{"compound": "AgAlCs2F6", "space_group": "Fm-3m, no. 225", "method": "GW (G0W0 from PBE)", "calculated min. direct gap [eV]": 6.852}
{"compound": "rorisite (CaClF)", "space_group": "P4/nmm, no. 129", "measured": "a = 3.89, c = 6.81 Å (X-ray diffraction)", "method": "PBEsol", "density [g/cm³]": 3.135, "⟨d_NN⟩ [Å]": 2.535, "unit cell dimension a [Å]": 3.852, "unit-cell parameter c [Å]": 6.751, "mean distance between the calcium site and the 4 closest atoms [Å]": 2.336}
{"compound": "K4P2Zn", "space_group": "C2221, no. 20", "system": "(001) in-plane biaxial strain of +3%", "method": "r2SCAN", "remark": "doubtful", "hole conductivity effective mass (directional harmonic mean) [m_e]": 1.513}
{"compound": "Al2CaGe2", "space_group": "P-3m1, no. 164", "measured": "volume = 21.68 Å³/atom (293 K, diffraction)", "method": "PET-OMat-S (machine-learned potential)", "atomic volume [Å3/atom]": 21.9}
{"compound": "Bi2SeTe2", "space_group": "R-3m, no. 166", "system": "(0001) in-plane biaxial strain of -1.5%", "measured": "unstrained Bi2SeTe2 (R-3m): highest zone-centre phonon = 157.7 cm⁻¹ (8 K, Raman scattering)", "method": "PBE+D3(BJ)", "remark": "without LO-TO splitting", "highest-frequency Γ mode without LO–TO splitting [cm^-1]": 154}
{"compound": "In3As2Sb", "space_group": "Cm", "method": "PET-OMAD-S (machine-learned potential)", "remark": "without LO-TO splitting", "highest-frequency Γ mode without LO–TO splitting [cm^-1]": 214}
{"compound": "rock-salt CV", "measured": "a = 4.182 Å (293 K), density = 5.8 g/cm³", "method": "PBEsol", "unit cell dimension a [Å]": 4.116, "density [g/cm³]": 5.997, "⟨d_NN⟩ [Å]": 2.058, "shortest center-to-vertex distance in the C coordination polyhedron [Å]": 2.058, "first-shell C bond distance (max.) [Å]": 2.058}
{"compound": "Ni4PbZn", "space_group": "P-6m2, no. 187", "method": "optB88-vdW", "remark": "doubtful: it includes the strain energy of another functional's geometry", "formation energy [eV/atom]": 0.09}
{"compound": "Al2Ga3N6Y", "space_group": "Cm, no. 8", "method": "PBE", "hole conductivity effective mass (directional harmonic mean) [m_e]": 1.196}
{"compound": "CoMnPd2", "space_group": "Pmmm, no. 47", "method": "PBE", "net spin moment [μB/atom]": 1.59}
{"compound": "Nb4Ta2C3", "space_group": "C2/m", "method": "PBE", "electronic density of states near the Fermi level (within about 0.2 eV) [states/eV per atom]": 0.335}
{"compound": "La8N4S3Se3", "space_group": "Pm, no. 6", "system": "-2.25% biaxial (001) strain at constant perpendicular cell length", "method": "CHGNet 0.3.0 (machine-learned potential)", "total energy per atom referenced to zero strain [meV per atom]": 9.716, "mean biaxial stress (tension positive) [GPa]": -2.816}
{"compound": "AgBr", "space_group": "F-43m", "system": "+1% biaxial strain in the (001) plane", "measured": "unstrained AgBr (Fm-3m): electron mass = 0.29 m_e (weighted average over directions)", "method": "PBE", "electron effective mass [m_e]": 0.21}
{"compound": "FeSi-type RuSi", "space_group": "P213, no. 198", "measured": "RuSi (phase not stated): formation enthalpy = -84.098 kJ/mol, or -0.43581 eV/atom", "method": "LDA", "remark": "doubtful: it includes the strain energy of another functional's geometry", "formation energy [eV/atom]": -0.68}
{"compound": "ZrS2", "space_group": "P42/nmc", "measured": "ZrS2 (P-3m1): band gap = 1.7 eV", "method": "r2SCAN", "calculated E_gap [eV]": 1.14}
{"compound": "CoRh", "space_group": "P-6m2, no. 187", "system": "(0001) in-plane biaxial strain of -2%", "method": "LDA", "remark": "doubtful", "total energy per atom referenced to zero strain [meV per atom]": 18.04, "mean biaxial stress (tension positive) [GPa]": -12.79}